Computed values

AlIn2Cu3O6 in C2/m, +4.5% strain applied along the [001] axis / PBEsol0 / calculated band gap: 2.58 eV
ReAgS4 in Fd-3m / PBE0@PBE / calculated band gap: 2.69 eV
ordered In0.2Ga0.8N in R3m / DFT-PBEsol / calculated band gap: 0.72 eV; vs observed: In0.2Ga0.8N (alloy, P63mc): band gap = 2.66 eV (film, 45 nm, band-edge photoluminescence peak)
ordered In0.5Al0.5Sb in P-4m2 / DFT-PBEsol / calculated band gap: 0.26 eV
ordered Mg0.5Hg0.5S in R3m / GW (G₀W₀@PBEsol) / calculated band gap: 1.56 eV
TaTe4 in P4/mcc, ε_biax = -3.6% in the (001) plane, all other strains zero / DFT-HSE06 / calculated band gap: 0.00 eV; vs observed: unstrained TaTe4 (P4/mcc): band gap = 0 eV (metallic, no gap)
half-Heusler SnAuMg / SCAN / calculated band gap: 0.00 eV
AlGaInAs3 in P3m1, shear strain of +1.8% between the [0001] and [11-20] directions / HSE06@PBE / calculated band gap: 0.89 eV
ordered Mg0.2Zn0.8O in Cm, under biaxial strain of +2% in the (100) plane / DFT-PBE / calculated band gap: 0.98 eV; vs observed: Mg0.2Zn0.8O (wurtzite, P63mc): band gap = 3.58 eV (film, 300 K, UV-Vis transmittance and reflectance)
Ta2NaKSe6 in P4/mmm / DFT-HSE06 / calculated band gap: 0.00 eV
SiO2 in P1, under biaxial strain of -2.4% in the (001) plane / PBE0@PBE / calculated band gap: 8.34 eV; vs observed: unstrained SiO2 (phase not stated): band gap = 9.0 eV (indirect)
GaB3N2P2 in P-6m2 / LDA (VWN) / calculated band gap: 0.62 eV
PtCoW2P2 in Pmn21 / vdW-DF / calculated band gap: 0.00 eV
SnO2, two-dimensional (2D) nanosheet / DFT-PBE / calculated band gap: 2.92 eV
ZrTi2PbS6 in P4/mmm / DFT (LDA) / calculated band gap: 0.00 eV
AlCo2La2As in P4mm, under biaxial strain of +0.5% in the (001) plane / DFT-PBE / calculated band gap: 0.00 eV
Hf3Si3N8 in P-6 / HSE06@PBE / calculated band gap: 3.39 eV
K3SbSe4 in R3c / HSE06@PBE / calculated band gap: 2.32 eV
HfV3N4 in Cmmm, on the lattice of HfTi3N4 / vdW-DF-C09 (remark: doubtful) / calculated band gap: 0.00 eV
Cu2S in Pn-3m, under biaxial strain of +3% in the (001) plane / DFT (LDA) / calculated band gap: 0.86 eV; vs observed: unstrained Cu2S (phase not stated): band gap = 1.2 eV
ScGe2SbSe5 in P3m1 / GW (G₀W₀@PBE) / calculated band gap: 0.90 eV
GeSb2Se4, sheet, +1% uniaxial strain in its plane, at right angles to a shortest lattice vector / DFT (LDA) (remark: doubtful: the gap is so narrow that the bands may be crossed or inverted) / calculated band gap: 0.03 eV
L12 PtFe3 in Pm-3m, ε_biax = +2.4% in the (001) plane, all other strains zero / DFT-PBE / calculated band gap: 0.00 eV
BiSbBr6, two-dimensional (2D) nanosheet / DFT-PBE / calculated band gap: 2.59 eV
Hg2Na2CTe in P-6m2 / DFT-r2SCAN / calculated band gap: 0.00 eV
PdCo2 in I4/mcm / DFT (LDA) / calculated band gap: 0.00 eV
NaInO in P4/mmm, under biaxial strain of +0.5% in the (001) plane / DFT-r2SCAN / calculated band gap: 0.00 eV
CuW3Ti2 in C2, 3 GPa / DFT (LDA) / calculated band gap: 0.00 eV
Ga2TeSe in R3m, -2% biaxial strain in the (0001) plane / HSE06@PBE / calculated band gap: 1.05 eV; vs observed: GaTe0.5Se0.5 (alloy, monoclinic, C2/m): band gap = 1.8 eV (nanostructure, photoluminescence)
AlIn5P6 in P-4m2 / GW (G₀W₀@PBEsol) / calculated band gap: 1.51 eV
W2MoTe2SSe3, sheet, -0.75% biaxial strain in its plane / DFT-PBEsol / calculated band gap: 1.42 eV
Hg2CdTe3 in Imm2, ε_biax = -3% in the (010) plane, all other strains zero / DFT-PBE / calculated band gap: 0.00 eV